Task: estimate the hybrid DFT (HSE06) result for cubic ScPdPtZn (space group F-43m).
Answer: calculated E_gap 0.00 eV

Task: estimate the hybrid DFT (HSE06) result for tetragonal Ra2AuInO4 (space group P4/mmm) (remark: without LO-TO splitting).
Answer: maximum zone-center phonon frequency (no LO-TO splitting) 643 cm^-1

Q: What does DFT-PBEsol give for monoclinic Ga3AlPN3 (space group Pm)?
A: The wavenumber of the lowest-lying optical phonon at the Brillouin zone centre (negative if imaginary) is 90.82 cm^-1.

Q: What does DFT (r2SCAN) give for tetragonal Cu2CaGeTe4 (space group I-42m) (-0.8% biaxial strain in the (100) plane) (remark: without LO-TO splitting)?
A: The maximum zone-center phonon frequency (no LO-TO splitting) is 225 cm^-1.

Q: What does DFT-PBEsol give for Li5H4F (space group C2/m)?
A: The CBM effective mass is 0.68 m₀.

Task: estimate the PET-MAD-S 1.6 (machine-learned potential) result for hexagonal NaAgSe (space group P6_3/mmc).
Answer: wavenumber of the lowest-lying optical phonon at the Brillouin zone centre (negative if imaginary) -32.89 cm^-1

Task: estimate the PET-MAD-S 1.6 (machine-learned potential) result for monoclinic ordered Si0.5Ge2.5Sb4 (space group Cc).
Answer: volume 31.2 A^3/atom

Task: estimate the N12-SX result for monoclinic ZnV2O6 (space group C2) (+3.6% shear strain between [010] and [001]).
Answer: calculated direct gap E_g,dir 4.128 eV
In the lab, unstrained ZnV2O6 (C2/m) shows a smallest direct gap of 2.6 eV (powder, diffuse reflectance).

Task: estimate the DFT-PBEsol result for hexagonal V4SiSnC2 (space group P-6m2).
Answer: wavenumber of the lowest-lying optical phonon at the Brillouin zone centre (negative if imaginary) 91.71 cm^-1

Task: estimate the MACE-MPA-0 (machine-learned potential) result for cubic ScNi4Cu (space group F-43m).
Answer: B_0 154 GPa

Q: What does SevenNet-0 (machine-learned potential) give for cubic Ba2ZnSbO6 (space group Fm-3m)?
A: The longitudinal sound speed in the polycrystalline material is 4.692 km/s, the transverse sound velocity v_t of the polycrystalline aggregate is 2.177 km/s and the Θ_D (elastic) is 301.1 K.

Q: What does DFT-PBEsol give for monoclinic ScInS3 (space group P2_1/m) (remark: doubtful: it relaxed to a cell whose proportions differ from the given one's by over 8%)?
A: The volume is 22.2 A^3/atom.